DFT results

Experimentally, TmAu3 (Pmmn) has a = 5.068, b = 6.03, c = 4.93 Å (diffraction, on the paper's own axes). With revTPSS, we obtain for TmAu3 in Pmmn a lattice parameter along the a axis of 4.920 Å, a lattice parameter b of 5.969 Å and a lattice parameter c of 5.078 Å.

With r²SCAN0, we obtain for C15 Co2Nb a spin magnetic moment of Nb of 0.03 μ_B and a spin magnetic moment of Co of 2.08 μ_B.

Calculations on CdCl2-type nickel chloride with PBE+D3 (remark: D3 may have made this false) yield an optical dielectric constant of 5.25.

Measurements on Hg3Bi2S2Cl8 (C2/m) find a band gap of 3.26 eV (optical measurement). Calculations on Hg3Bi2S2Cl8 in C2/m (based on the r²SCAN-rVV10 crystal structure) with QSGW yield a calculated minimum direct band gap of 5.46 eV.

Experimentally, Sn3HgCs2S8 (P212121) has a = 7.667, b = 12.341, c = 17.901 Å (293 K, diffraction, on the paper's own axes). With BEEF-vdW, we obtain for Sn3HgCs2S8 in P2_12_12_1 a lattice parameter along the a axis of 7.933 Å, a lattice parameter b of 13.234 Å and a lattice parameter c of 18.447 Å.

With DFT (PBE), we obtain for Ru4CeP12 in Im-3 a heat of formation of -0.71 eV atom⁻¹.

In experiments on Yb2Ti2O7 (Fd-3m), the volume is 11.68 Å³/atom (diffraction). With r²SCAN+D3, we obtain for pyrochlore ytterbium titanate an average volume per atom of 11.3 Å³ per atom.

Measurements on Cs3Sb2Br9 (P-3m1) find an optical gap of 2.66 eV (powder, exciton absorption peak). With rVV10, we obtain for cesium antimony bromide (Cs3Sb2Br9) in P-3m1 a calculated bandgap of 1.75 eV.